Calculated properties

Compound; Symmetry; System; experiment; Functional; Remark; Result
3R-MoSe2; R3m; +1% uniaxial strain along [1-100]; -; DFT-LDA; -; volume 19.7 Å³ per atom
CuCrSi2Te6; No. 146; -; -; DFT-LDA; doubtful: it relaxed to a cell whose proportions differ from the given one's by over 8%; volume 24.6 Å³ per atom
Au8SF6; No. 148; -; -; HSE06 hybrid DFT; -; energy of formation -0.41 eV per atom
GeSi7; Pmm2; +2% uniaxial strain along [001]; -; GFN1-xTB (tight binding); -; volume 22.4 Å³ per atom
AlTlPAs; No. 9; -; -; PET-OMat-S (machine-learned potential); -; energy of formation -0.19 eV per atom
RhPd3Bi8; No. 12; -; -; r2SCAN meta-GGA; -; "density of states within about 0.4 eV of the Fermi level 0.374 states/eV per atom; highest zone-centre vibration of the computed cell 112.1 cm⁻¹"
Au2HgPbTe4; I-42m; -; -; r2SCAN meta-GGA; -; volume 34.3 Å³ per atom
W5Ti3; No. 65; -; -; HSE06 hybrid DFT; -; lowest optical phonon at the zone centre (negative if imaginary) 101.3 cm⁻¹
Ga2CuLiSe2S2; No. 5; -; -; r2SCAN meta-GGA; -; "hole mass (harmonic mean over directions) 0.688 m_e; highest zone-centre vibration of the computed cell 397.9 cm⁻¹; energy of mixing from LiCuGa2Se4 and LiCuGa2S4 in the I-4 structure 5.831 meV/atom"
Rh3As2; No. 164; -; -; SevenNet-0 (machine-learned potential); doubtful: the cell is unstable against strain in DFT; bulk modulus 175 GPa
TiMgO3; No. 36; -; -; vdW-DF2; -; hole mass (harmonic mean over directions) 1.766 m_e
monoclinic Cu2SiS3; No. 9; -; band gap = 2.56 eV (powder); ωB97X; -; calculated band gap 7.50 eV